rhombohedral GaW4 (R-3m) / r2SCAN / formation energy from the elements 0.1 eV atom⁻¹
tetragonal B4OsTa4W (P4/mnc) / PBE / formation energy from the elements -0.6 eV atom⁻¹
tetragonal IrPtSi2Y (P4/nmm) / r2SCAN / formation energy from the elements -1.2 eV atom⁻¹
orthorhombic AgSTl (Pnma) / r2SCAN / formation energy from the elements -0.3 eV atom⁻¹ [experiment: formation enthalpy = -72.91 kJ/mol (298 K, EMF)]
VBO4 (I41/amd), no spin / r2SCAN / formation energy from the elements -2.3 eV atom⁻¹
trigonal F6LaNaPb (P3) / r2SCAN+rVV10 / formation energy from the elements -3.6 eV atom⁻¹
hexagonal FeNiP (P-62m) / PBE / formation energy from the elements -0.5 eV atom⁻¹
cubic Fe9Ir7 (Pm-3m) / PBE / formation energy from the elements 0.0 eV atom⁻¹
NbRu3B (Pm-3m) / r2SCAN / formation energy from the elements -0.3 eV atom⁻¹
trigonal CdHf2S6Sr (P-31m) / r2SCAN+rVV10 / formation energy from the elements -1.7 eV atom⁻¹
monoclinic Fe2Mn3NaS6 (C2) / r2SCAN / formation energy from the elements -0.9 eV atom⁻¹
monoclinic Na6S7Sn2 (C2/c) / r2SCAN / formation energy from the elements -1.1 eV atom⁻¹
monoclinic GeRb2Se3 (C2/m) / HSEsol / formation energy from the elements -1.0 eV atom⁻¹
hexagonal Fe3SiZr2 (P6_3/mmc) / r2SCAN / formation energy from the elements -0.5 eV atom⁻¹
PCl4 (P21) / r2SCAN+rVV10 / formation energy from the elements -0.8 eV atom⁻¹
tetragonal Al6GaNb (P4/mmm) / r2SCAN / formation energy from the elements -0.1 eV atom⁻¹